With HSE, we obtain for GaV2O4 (I-4m2) a theoretical E_gap of 0.8 eV.
With r²SCAN, we obtain for Li2Cu4AlAsCl (P4/nmm) a net spin moment of 0.0 μB per atom.
With r²SCAN, we obtain for the (010) facet of Mn2Co3Ga (Cmmm) a surface formation energy of 1.9 J/m2.
With r²SCAN, we obtain for Mg2FeZnGe2 (P4/nmm) a volume per atom of 17 Å³ per atom.
With G0W0 from HSE06, we obtain for CuHgO2 (C2/m) (start: HSE06) a G0W0 quasiparticle band gap with an HSE06 starting point of 2.68 eV, a G0W0/HSE06 lowest spin-allowed direct bandgap of 2.71 eV, an energy separation between spin-up and spin-down conduction band minima from one-shot GW on HSE06 of 0.00 eV and a valence band edge spin splitting (HSE06+G0W0) of 0.00 eV.
With r²SCAN, we obtain for Y3Rh2Ge (C2/c) an enthalpy of formation of -0.9 eV per atom.
With r²SCAN, we obtain for SnGe5Si (P2_1) a volume per atom of 24 Å³ per atom.
Calculations on Y2Fe3Ir (R-3m) with r²SCAN yield a crystal density of 8.69 g/cm³, a crystal binding energy relative to isolated atoms of 5.23 eV per atom and a N(E_F) of 0.399 per eV per atom.
With r²SCAN, we obtain for TaCo3Ru4 (P-6m2) a bulk modulus B of 232 GPa.
With r²SCAN, we obtain for BaVSe4 (Pna21) (remark: the magnetic order is undecided) a net spin moment of 0.0 μB per atom.
Calculations on Bi2IrTe5 (P-3) with r2SCAN+rVV10 yield a volume per atom of 33 Å³ per atom.
With r²SCAN, we obtain for Co3Ni3Cu (P2/m) a crystal density of 9.21 g/cm³, a formation energy ΔE_cp relative to the most competing phases of 9 meV/atom, a crystal binding energy relative to isolated atoms of 4.59 eV per atom and a N(E_F) of 0.58 per eV per atom.
Calculations on Sr2LaGaS5 (Ccce) with r²SCAN yield a net spin moment of 0.0 μB per atom.
With r²SCAN, we obtain for LiBe4H4(BH4)5 (P-4) an enthalpy of formation of -0.1 eV per atom.
With r2SCAN+rVV10, we obtain for Ag2ZnSnS3 (Pm) a crystal density of 5.77 g/cm³, a formation energy ΔE_cp relative to the most competing phases of 51 meV/atom, a crystal binding energy relative to isolated atoms of 3.41 eV per atom and a N(E_F) of 0.12 per eV per atom.
Calculations on Au4MoTe4 (P-1) with r2SCAN+rVV10 yield a crystal density of 10.77 g/cm³, a formation energy ΔE_cp relative to the most competing phases of 84 meV/atom, a crystal binding energy relative to isolated atoms of 3.53 eV per atom and a N(E_F) of 0.23 per eV per atom.
Calculations on Ta3Fe2Si (C2/m) with r²SCAN yield a volume per atom of 14 Å³ per atom.
With r²SCAN, we obtain for Zn4HfN4 (C2/m) (no spin) an enthalpy of formation of -0.5 eV per atom.
Calculations on FePtInO5 (P1) with r2SCAN+U yield an enthalpy of formation of -1.4 eV per atom.
With HSE, we obtain for CsFeO2 (P2_13) a volume per atom of 19 Å³ per atom.
Calculations on Nb2Fe3Al (P63/mmc) with r²SCAN yield a modulus of rigidity of 90 GPa and an elastic modulus of 228 GPa.
With r2SCANh, we obtain for FeO2 (P42/mnm) a theoretical E_gap of 2.1 eV.
Calculations on SrMo2O4 (P4/mbm) with r²SCAN yield a crystal density of 6.60 g/cm³, a formation energy ΔE_cp relative to the most competing phases of 63 meV/atom, a crystal binding energy relative to isolated atoms of 5.80 eV per atom and a N(E_F) of 0.28 per eV per atom.
With r²SCAN, we obtain for Hf4Ni5Sn4 (P-43m) (remark: the magnetic order is undecided) a net spin moment of 0.0 μB per atom.
Calculations on hexagonal CoO with r2SCAN+U yield a max. atomic moment of 2.46 Bohr magnetons, a J_s of 0.00 T and a ferromagnetic stabilization energy relative to the lowest competing magnetic order of -55.8 meV per magnetic atom. Experimentally, CoO (NaCl type) has an ordered moment of 3.8 μB (for Co, low temperature, type 2 structure, moment 11.5 deg from [001], neutron diffraction).
Calculations on CuCrF8 (Cmcm) with r2SCAN+U+rVV10 yield a crystal density of 3.51 g/cm³.
With r2SCAN+U, we obtain for NiSi2O5 (Pbcn) an enthalpy of formation of -2.6 eV per atom.
Calculations on RuSi2O6 (P2_1) with r²SCAN yield a volume per atom of 12 Å³ per atom.
Calculations on LiCoF4 (I41md) with r2SCAN+U yield a volume per atom of 11 Å³ per atom. In experiments on LiCoF4 (P21/c), the volume is 10.61 Å³/atom (diffraction).
Calculations on the (001) facet of SrBi5O9 (P1) with r2SCAN+rVV10 (remark: perhaps lowered by a distortion) yield a surface formation energy of 0.3 J/m2.
Calculations on NbW3O8 (Pmmm) with GGA-PBEsol yield a crystal density of 9.62 g/cm³, a formation energy ΔE_cp relative to the most competing phases of 80 meV/atom and a N(E_F) of 0.42 per eV per atom.
Calculations on the (11-2) facet of Ca2TiTcO6 (P2_1/c) with r²SCAN yield a surface formation energy of 1.4 J/m2.